Computed values

crystal, space group, theory, calculated least direct gap [eV], measured
Hg3V2O8, P21/c, DFT-HSE06, 4.01, -
ilmenite CdTiO₃, -, DFT-HSE06, 4.75, "CdTiO3 (R-3): band gap 3.98 eV (film, 125.07 nm, UV-Vis transmission)"
Rb₂O (rubidium oxide), #164, rev-vdW-DF2, 0.73, -
BaCa2TiO5, Immm, DFT-HSE06, 4.26, -